DFT results

Calculations on Rb₂S (dirubidium sulfide) (P6₃/mmc) (constrained to the K₂S lattice) with PBEsol (remark: doubtful) yield a static dielectric constant of 13.6.
Calculations on PbSb2O6-type strontium metaantimonate (-3.6% biaxial strain parallel to (0001)) with PBE yield a static dielectric constant of 9.0.
Calculations on wurtzite MgTe (P63mc) (+2.4% uniaxial strain along [0001]) with PBE+D3 yield a static dielectric constant of 7.8. When unstrained MgTe (β, wurtzite, P63mc) is measured, the static permittivity is 6.1.
Calculations on NaAgO (I4/mmm) (under uniaxial strain of -2% in the [001] direction) with PBE yield a static dielectric constant of 6.8.
Calculations on ordered In₀.₂₅Ga₀.₇₅As (P4̄m2) (constrained to the InGa₃P₄ lattice) with PBEsol (remark: doubtful) yield a static dielectric constant of 14.8.
Calculations on YScInN₃ (P3m1) (+3% biaxial strain parallel to (0001)) with PBE yield a static dielectric constant of 75.3.
Calculations on Ca2H3NO6 (P-62m) with PBEsol yield a static dielectric constant of 10.7.
With r2SCAN, we obtain for BN (boron nitride) (F4̄3m) (under an applied pressure of 3 GPa) a static dielectric constant of 6.9. Measurements on BN (F-43m) at ambient pressure find a static permittivity of 7.1 (300 K, infrared reflectivity).
Calculations on ordered Ge₀.₇₅Si₀.₂₅O₂ (Cmmm) with PBE yield a static dielectric constant of 14.5.
With PBEsol, we obtain for ZrGe₃O₈ (Cmmm) a static dielectric constant of 33.8.
Calculations on ordered Mg₀.₅Zn₀.₅Se (R3m) with PBEsol yield a static dielectric constant of 8.9.
Calculations on AlGa₂P₃ (I4̄m2) (+3% biaxial strain parallel to (001)) with PBEsol (remark: doubtful) yield a static dielectric constant of 12.5.
With LDA, we obtain for B1 common salt a static dielectric constant of 5.5. In the lab, it shows a static permittivity of 5.9 (halite, 100 Hz to 10 MHz).
Calculations on KLuS₂ (potassium lutetium sulfide) (R3̄m) (-1.5% biaxial strain parallel to (101̄0)) with r2SCAN yield a static dielectric constant of 10.6.
With PBEsol, we obtain for ilmenite-type magnesium titanium trioxide a static dielectric constant of 18.7. Experiment gives MgTiO3 (R-3) a static permittivity of 17.
Calculations on stishovite (SiO2) (P42/mnm) (+4.5% uniaxial strain along [110]) with PBEsol yield a static dielectric constant of 15.1. When unstrained SiO2 (amorphous) is measured, the static permittivity is 3.9 (298 K).
With LDA, we obtain for CaF2 (Fm-3m) a static dielectric constant of 7.2. As measured, it has a static permittivity of 6.61 (fluorite, at radio frequencies).
Calculations on K₄CdP₂ (R3̄m) (under uniaxial strain of +0.8% in the [112̄0] direction) with PBEsol (remark: doubtful) yield a static dielectric constant of 8.6.
Calculations on γ-phosphorus(V) nitride (-3.6% uniaxial deformation along [001], cell otherwise fixed) with PBEsol yield a static dielectric constant of 10.7. In experiments on P3N5 (amorphous), the static permittivity is 4.4 (film, 298 K, plasma-deposited, independent of frequency).
Calculations on MgO (Fm-3m) (+1.5% biaxial strain in the (111) plane) with LDA yield a static dielectric constant of 10.5. When unstrained MgO (periclase, Fm-3m) is measured, the static permittivity is 9.8.
Calculations on cubic aluminium trifluoride with PBE yield a static dielectric constant of 4.9. As measured, AlF3 (R-3c) has a static permittivity of 6.
Calculations on CdCl2 (R-3m) (-2% uniaxial strain along [11-20]) with PBE+D3(BJ) yield a static dielectric constant of 6.9.
Calculations on MoSeTe (R3m) with r2SCAN+D3(BJ)-ATM yield a static dielectric constant of 15.3.
Calculations on ordered Ta₀.₅Nb₀.₅N (Imm2) with LDA (remark: doubtful) yield a static dielectric constant of 25.2.
With PBEsol, we obtain for pyrochlore indium digermanate (under an applied pressure of 2 GPa) a static dielectric constant of 19.0.
Calculations on CsKMgTe₂ (P4̄m2) with PBEsol yield a static dielectric constant of 8.5.
Calculations on ZnPtF₆ (R3̄) with PBE yield a static dielectric constant of 6.1.
With PBEsol, we obtain for ordered ZnS₀.₅Se₀.₅ (R3m) a static dielectric constant of 9.7.
Calculations on ordered Sn₀.₅Si₀.₅O₂ (Cmmm) (under +6.75% shear between [001] and [010]) with PBEsol yield a static dielectric constant of 13.4.
With PBE, we obtain for HfZrSi₂O₈ (I4̄m2) (under uniaxial strain of +1.2% in the [100] direction) a static dielectric constant of 13.1.
With PBEsol, we obtain for CsTlTiH6 (P3m1) a static dielectric constant of 24.5.
Calculations on Ba₂ZrTiO₆ (Fm3̄m) (under an applied pressure of 5 GPa) with PBE yield a static dielectric constant of 100.6.